Computed values

crystal & space group & case & observed & theory & remark & result \\
\hline
In5As3SO2 & Pmm2 & - & - & N12 & - & calculated band gap 0.00 eV \\
AlGa$_{3}$PAs$_{3}$ & Pmm2 & -3% biaxial strain in the (001) plane & - & DFT (PBEsol) & - & volume 21.3 Å³ per atom \\
Zr$_{6}$Sr$_{5}$BaO$_{18}$ & P$\bar{6}$m2 & - & - & r2SCAN meta-GGA & doubtful: the cell and its end members may not have kept one structure & energy of mixing from BaZrO3 and SrZrO3 in the P63/mmc structure 0.279 meV/atom \\
zinc-blende InSb & F-43m & - & shear modulus 23 GPa (isotropic average), Young's modulus 61.9 GPa (zincblende, isotropic polycrystal average), C11 67 GPa (zincblende, single crystal, 298 K, adiabatic), C12 36.5 GPa (300 K), C44 30.2 GPa (ZnS type, single crystal, adiabatic), Poisson's ratio 0.27 (sphalerite) & PET-OMAD-S (machine-learned potential) & - & shear modulus (Hill average) 23.44 GPa; Young's modulus (Hill average) 60.59 GPa; elastic constant C11 69.50 GPa; elastic constant C12 38.18 GPa; elastic constant C44 30.72 GPa; Poisson's ratio (Hill average) 0.292 \\
Mo$_{3}$Nb$_{2}$HfN$_{6}$ & P312 & - & - & MACE-MPA-0 (machine-learned potential) & - & shear modulus (Hill average) 130.9 GPa; Young's modulus (Hill average) 348.4 GPa; elastic constant C11 465.7 GPa; elastic constant C12 260.6 GPa; elastic constant C13 253.1 GPa; elastic constant C33 668.0 GPa \\
Hf$_{3}$C$_{2}$N & P$\bar{3}$m1 & - & - & HSE06 hybrid DFT & - & bulk modulus 258 GPa \\
WSTe & R3m & -0.5% biaxial strain in the (0001) plane & - & rev-vdW-DF2 & - & energy relative to the unstrained cell 0.794 meV/atom; mean in-plane stress, positive in tension -1.063 GPa \\
CaSiN$_{2}$ & I$\bar{4}$2d & - & CaSiN2 (orthorhombic, Pbca): optical gap 4.16 eV (powder, diffuse reflection spectrum) & HSE06 hybrid DFT & - & calculated smallest direct gap 5.552 eV \\
Pd$_{6}$Mg$_{4}$SbAs & C2/m & - & - & r2SCAN meta-GGA & - & formation energy -0.62 eV per atom \\
AlInLa$_{2}$ & Fm$\bar{3}$m & - & - & WC & doubtful: it includes the strain energy of another functional's geometry & formation energy -0.41 eV per atom \\
AgRbCsSb & Ama2 & -1.5% biaxial strain in the (001) plane & - & MN12-SX & - & calculated smallest direct gap 1.376 eV \\
Ga$_{2}$Sc$_{2}$YN$_{5}$ & R$\bar{3}$m & - & - & PET-OMAD-S (machine-learned potential) & - & elastic constant C44 68.82 GPa; Poisson's ratio (Hill average) 0.322; longitudinal speed of sound in a polycrystal 7.114 km/s; transverse speed of sound in a polycrystal 3.649 km/s; elastic Debye temperature 546.3 K \\
AlCsF$_{4}$ & P4/mmm & - & AlCsF4 (P-62m): volume 16.12 Å³/atom (diffraction) & optB88-vdW & - & volume 15.3 Å³ per atom \\
Al$_{3}$Ga$_{2}$Ta & P$\bar{4}$m2 & - & - & r2SCAN meta-GGA & - & formation energy -0.13 eV per atom \\
InCoIrTi & F$\bar{4}$3m & on the lattice of ScIrCoIn & - & SevenNet-l3i5 (machine-learned potential) & - & lowest optical phonon at the zone centre (negative if imaginary) 50.28 cm⁻¹ \\
MoZrHf$_{2}$Si$_{2}$ & Fmm2 & - & - & HSE06 hybrid DFT & - & formation energy -0.65 eV per atom \\
Li2V2Se5S & P1 & - & - & HSE06 hybrid DFT & - & mean distance from S to its nearest neighbour 2.032 Å \\
AlIn$_{3}$P$_{3}$Sb & Pmm2 & +2% biaxial strain in the (100) plane & - & r2SCAN meta-GGA & without LO-TO splitting & highest zone-center phonon frequency 363 cm⁻¹ \\
B$_{5}$N$_{4}$Sb & Imm2 & - & - & DFT (PBEsol) & without LO-TO splitting & highest zone-center phonon frequency 1057 cm⁻¹ \\
KIF6 & R-3 & - & - & HSE06+BSE & - & binding energy of the lowest direct exciton 2.127 eV; energy of the lowest bright exciton 3.071 eV; refractive index at 589 nm with excitons 1.760 \\
GaZn$_{2}$La$_{3}$ & Cmmm & - & - & BEEF-vdW & - & volume 27.2 Å³ per atom \\
In4GaNAs4 & I-4 & - & - & r2SCAN meta-GGA & - & lattice constant a 9.127 Å; lattice constant c 5.810 Å; density 5.783 g/cm³; mean distance to the nearest neighbour 2.322 Å \\
InSc$_{2}$Ag$_{3}$Se$_{6}$ & C2/m & - & - & DFT (PBEsol) & - & mean electron effective mass 0.55 electron masses \\
Ba$_{3}$S$_{2}$Se & P$\bar{3}$m1 & - & - & DFT-LDA & - & mean electron effective mass 0.38 electron masses \\